Calculations on a (100)-oriented monoclinic ordered GeS$_{0.75}$Se$_{1.25}$ surface (space group C2, No. 5) (10.2-Å-thick slab) with HSE06@PBE yield a CBM depth below vacuum of 4.1 eV. With PET-MAD-S 1.6 (machine-learned potential), we obtain for orthorhombic Bi$_2$La (space group Cmce, No. 64) a V/N of 33 Å^3/atom. With revPBE, we obtain for a neutral tin vacancy (V$_{Sn}$) in rhombohedral ordered Sn$_{1.5}$Ge$_{1.5}$N$_4$ (space group R$\bar{3}$m, No. 166) (supercell of 28 atoms) a theoretical energy gap between occupied and unoccupied states of 0.000 eV. With PBEsol, we obtain for a neutral native carbon interstitial (C$_{i}$) in rhombohedral Al$_4$C$_5$HfZr (space group R3m, No. 160) (33-site supercell, all Δμ = 0 relative to the elemental phases) a formation energy of 2.8 eV. With PBEsol, we obtain for a neutral titanium vacancy (V$_{Ti}$) in monoclinic Al$_9$NbTi$_2$ (space group C2/m, No. 12) (36-site supercell, all Δμ = 0 relative to the elemental phases) a formation energy of 2.5 eV. With PBEsol, we obtain for hexagonal Pd$_2$Si an E$_f$ of -0.8 eV/atom. When it is measured, the formation enthalpy is -240.2 kJ/mol. Calculations on double perovskite Ba$_2$NiO$_6$W with LDA yield a net magnetization of 0.2 μB/atom. Calculations on a neutral antimony vacancy (V$_{Sb}$) in tetragonal BiMgSbY (space group P4/nmm, No. 129) (supercell of 32 atoms) with PBE yield a density of states N(E) averaged over approximately E$_F$ ± 0.4 eV of 0.508 states/eV per atom. Calculations on the (110) surface of ZrTiN2 (space group P4/mmm) (4.4 Å film) with LDA yield a specific surface energy of 1.7 J/m^2. Calculations on the (010) surface of In2Al2N3P (space group Cm) (8.8 Å film) with r2SCAN yield a specific surface energy of 1.0 J/m^2. Calculations on a (001)-oriented tetragonal Ge$_2$NiPd$_2$Ru surface (space group P$\bar{4}$m2, No. 115) (19.2-Å-thick slab) with LDA yield a work function φ of 5.0 eV. Calculations on a bromine dopant on a sulfur site (Br$_{S}$) in tetragonal In$_2$MgS$_4$ (space group I4$_1$/amd, No. 141) (1 of 16 replaced) with PBE yield a theoretical largest eigenvalue gap in the neighborhood of the Fermi level of 1.630 eV and a theoretical energy gap between occupied and unoccupied states of 0.000 eV. Calculations on a neutral N interstitial in AlB2-type NbB2 (space group P6/mmm) (24-atom cell) with PBEsol yield a maximum host-atom displacement of 0.305 Å. With r2SCAN, we obtain for a two-dimensional crystal of orthorhombic GeS (space group Pnma, No. 62) (2-layer slab) an ionisation energy of 5.1 eV. As measured, GeS (orthorhombic layered, Pnma) has an ionisation energy of 5.74 eV (XPS). With PBEsol, we obtain for a (110)-oriented tetragonal Ge$_2$NiRu surface (space group P4/mmm, No. 123) (8.5-Å-thick slab) a specific surface energy of 1.0 J/m^2. With r2SCAN, we obtain for a neutral native arsenic interstitial (As$_{i}$) in tetragonal As$_2$Cd (space group I4$_1$22, No. 98) (supercell size: 24 atoms, chemical potential limit: As-rich) a formation energy of 1.9 eV. Calculations on a neutral silicon vacancy (V$_{Si}$) (site 2 of 4) in rhombohedral CGe$_3$Si$_4$ (space group R3m, No. 160) (32-site supercell, all Δμ = 0 relative to the elemental phases) with SevenNet-l3i5 (machine-learned potential) yield a formation energy of 1.6 eV. With rev-vdW-DF2, we obtain for a two-dimensional crystal of monoclinic ordered Mg$_{0.5}$Zn$_{0.5}$I$_2$ (space group P2/m, No. 10) (1 layer thick) a theoretical electronic band gap of 2.0 eV. With RPBE, we obtain for a (001)-oriented β-tin Si surface (space group I4$_1$/amd, No. 141) (12.4-Å-thick slab) a theoretical electronic band gap of 0.0 eV. Experiment gives bulk Si (phase not stated) a band gap of 1.12 eV (indirect, intrinsic). With PBEsol, we obtain for trigonal Ni$_5$Te$_8$ (space group P$\bar{3}$m1, No. 164) (remark: doubtful: it includes the strain energy of another functional's geometry) an E$_f$ of -0.1 eV/atom. Calculations on a (100)-oriented monoclinic CoMo$_2$S$_4$ surface (space group C2/m, No. 12) (5.5-Å-thick slab) with PBE yield a density of states N(E) averaged over approximately E$_F$ ± 0.2 eV of 0.918 states/eV per atom. Calculations on a neutral aluminum antisite on the antimony site (Al$_{Sb}$) in trigonal Al$_3$AsPSb (space group P3m1, No. 156) (supercell of 24 atoms) with r2SCAN yield an average outward displacement of the defect's nearest neighbors of -0.045 Å and a maximum host-atom displacement of 0.111 Å. Calculations on tetragonal AlNiRuTi (space group P4mm, No. 99) with PBE yield a density of states N(E) averaged over approximately E$_F$ ± 0.2 eV of 0.368 states/eV per atom and an average Fermi velocity of 3.728 10⁵ m/s. With PBE, we obtain for a (001)-oriented cubic CdO surface (space group Fm$\bar{3}$m, No. 225) (7.2-Å-thick slab) a work function φ of 5.0 eV.